orthorhombic K$_{4}$F$_{3}$Br [Pmmm] | PBEsol0 | calculated direct band gap: 6.445 eV
delafossite GaCuO2 [R-3m] | rVV10 | calculated direct band gap: 1.721 eV; vs experimental value: GaCuO2 (Pna21): optical gap = 1.47 eV (at an unstated temperature, by diffuse reflectance, on a powder)